Calculated properties

NTi₃Zn₂ [P4₁32], (001) slab, 6.8 Å film
functional: HISS
density of states within about 0.2 eV of the Fermi energy: 0.514 states/eV per atom

SSe₇Sn₃Ta [Pm], Bi-for-Se substitution (BiSe) (site 7 of 7), 14.3% Bi
functional: r2SCAN+rVV10
remark: doubtful: the average over energy may be far from the value at the Fermi level itself, and can even change the other way
density of states within about 0.4 eV of the Fermi energy: 0.224 states/eV per atom

tetragonal palladium(II) oxide [P4₂/mmc]
functional: HSE06
theoretical width of the largest electronic gap close to EF: 0.893 eV
theoretical HOMO-LUMO gap: 0.893 eV
experimental value: optical gap 0.6 eV (298 K, diffuse reflectance)

CuAsSe [Pnma], (100) surface, 17.4 Å film
functional: optB88-vdW
vacuum work function: 4.42 eV

W4MoC5 [P-6m2], O substituting for C (site 1 of 3), 20% O
functional: PBEsol
density of states within about 0.4 eV of the Fermi energy: 0.184 states/eV per atom

Fe₃Mn₂ [C2/m], (100) slab, 5.7 Å film
functional: PET-OMat-S (machine-learned potential)
surface formation energy: 2.73 J/m²

B₂KO₆Sb [R3̄], Ti-for-Sb substitution (TiSb), 1 in 4
functional: PBEsol
remark: doubtful: two programs disagree under PBEsol
ΔE_sub: -2.73 eV

GeIrLa [P6₃/mmc], (112̄0) slab, 4.3 Å film
functional: PET-OMAD-S (machine-learned potential)
surface formation energy: 1.13 J/m²

BeS₂Zn [Pna2₁], (100) slab, 9.3 Å film
functional: HISS
valence band maximum below the vacuum level: 7.26 eV

magnesium orthosilicate [Fddd], Ga-for-Si substitution (GaSi), 1 in 4
functional: r2SCAN
net spin magnetic moment per cell: 1 μB
max. atomic spin moment ms: 0.130 μB

CsFS₂Th [P2₁/m], (100) slab, 7.9 Å film
functional: SOGGA
theoretical direct gap Eg,dir: 3.166 eV

sodium monophosphide [P2₁2₁2₁], (001) slab, 5.0 Å film
functional: PBEsol
conduction band minimum below the vacuum level: 1.51 eV

CuInTe2 [Pmn21]
functional: HISS+SOC
theoretical direct gap Eg,dir: 0.488 eV
direction-averaged hole mass mh (harmonic mean): 0.161 m₀
experimental value: CuInTe2 (I-42d): band gap 1.0 eV; CuInTe2 (I-42d): hole mass 0.78 m_e (single crystal, density-of-states mass from hole concentration against temperature)

CNb₂SSe [P3m1], Si-for-C substitution (SiC), 1 in 7
functional: rVV10
density of states within about 0.4 eV of the Fermi energy: 0.314 states/eV per atom

TiV [P4/nmm], (001) surface, 19.3 Å film
functional: HISS
vacuum work function: 3.29 eV

MgZn2 [C2/c], (001) surface, 12.1 Å film
functional: PBEsol
vacuum work function: 3.77 eV

Cs₂I₆NaV [P3̄m1], neutral I vacancy (Vac_I), 30-atom cell
functional: HSE06
net spin magnetic moment per cell: 7 μB
max. atomic spin moment ms: 2.713 μB

Ge₂MgNa₄Se₆ [C2], Li-for-Na substitution (LiNa) (site 4 of 4), 1 in 8
functional: evGW0@r2SCAN
theoretical width of the largest electronic gap close to EF: 3.716 eV
theoretical HOMO-LUMO gap: 3.716 eV
experimental value: undoped Ge2MgNa4Se6 (C2): band gap 2.53 eV

ScHf2Zr4 [R-3m], (11-20) surface, 7.9 Å film
functional: r2SCAN
vacuum work function: 3.14 eV

Ga₃Pd₂RhSc₃ [P6̄2m], neutral Pd vacancy (VPd), 27-atom cell, from the pure elements
functional: SevenNet-0 (machine-learned potential)
formation energy: 1.99 eV

ordered ZrGe₀.₅Si₀.₅O₄ [C2]
functional: PBEsol
formation energy from the elements: -2.77 eV per atom

AsBaFMg [P4/nmm], (100) slab, 10.9 Å film
functional: r2SCAN+SOC
remark: doubtful: it includes the strain energy of another functional's geometry
surface formation energy: 0.82 J/m²

Ag₂Al₂La [P4/nmm], (100) slab, 13.2 Å film
functional: r2SCAN
density of states within about 0.2 eV of the Fermi energy: 0.661 states/eV per atom

PPt₂Se₁₅Sn₄Ta₂ [Cm], close pair
functional: SevenNet-l3i5 (machine-learned potential)
remark: doubtful: it includes the strain energy of another functional's geometry
pair binding energy (negative = bound): 0.071 eV

O₆TiZr₂ [P4₂/mnm], (100) slab, 9.5 Å film
functional: HSE06
surface formation energy: 1.01 J/m²

AlO₆ScZn₃ [R3m], neutral O vacancy (VO) (site 6 of 6), 33-atom cell, from the pure elements
functional: r2SCAN+rVV10
formation energy: 6.01 eV

IrSrZn₂ [P6₃/mmc], (101̄0) slab, 3.7 Å film
functional: MGGAC
remark: doubtful
density of states within about 0.2 eV of the Fermi energy: 0.327 states/eV per atom

Zn2OS [I-42d], (110) surface, 7.0 Å film
functional: HSE12
remark: doubtful: it includes the strain energy of another functional's geometry
surface formation energy: 0.62 J/m²

CsFeH₄Rb [I4̄m2]
functional: r2SCAN
remark: doubtful
formation energy from the elements: 0.05 eV per atom

In₂Sr₂Zn [C2/m], neutral Zn vacancy (VZn), 30-atom cell, from the pure elements
functional: r2SCAN+SOC
remark: doubtful: it includes the strain energy of another functional's geometry
formation energy: 1.13 eV

O₇Sc₂V₂ [C2/m], S-for-O substitution (S_O) (2-fold site), 3.57% S
functional: OFR2
net spin magnetic moment per cell: 8 μB
max. atomic spin moment ms: 1.243 μB

Br₆Ga₂Pb [R3], neutral Pb antisite on the Ga site (PbGa) (site 1 of 2), 36-atom cell, from the pure elements
functional: r2SCAN+D3(BJ)
formation energy: 0.72 eV